compound & symmetry & system & experiment & theory & remark & V/N [Å3/atom] \\
\hline
L10 MnPd & P4/mmm & - & volume 14.84 Å³/atom (diffraction) & CHGNet 0.3.0 (machine-learned potential) & not the ground state; doubtful: it relaxed to a cell whose proportions differ from the given one's by over 8% & 15 \\
Nb3MoS7Se & P3m1 & +0.5% biaxial strain in the (0001) plane & - & PBE+D3(BJ) & - & 19 \\
Si$_{6}$O & P-31m & - & - & DFT-LDA & - & 13 \\
cobalt nickel silicide (Co$_{2}$NiSi$_{6}$) & I4/mmm & - & - & vdW-DF2 & - & 14 \\
Co3Pd2Ni3 & Pm & +1% biaxial strain in the (001) plane & - & GGA-PBE & - & 12 \\
hexagonal-diamond Ge & P6$_{3}$/mmc & uniaxial strain ε = +2.4% along [11-20] & unstrained Ge (Fd-3m): volume 22.64 Å³/atom (298 K, diffraction) & Tersoff (force field) & - & 23 \\
intermetallic WTi$_{2}$ & I4/mmm & +0.75% biaxial strain parallel to (001) & - & PET-OMAD-S (machine-learned potential) & - & 16 \\
LiNaAs$_{2}$Se$_{4}$ & Cm & - & - & PET-OMAD-S (machine-learned potential) & - & 22 \\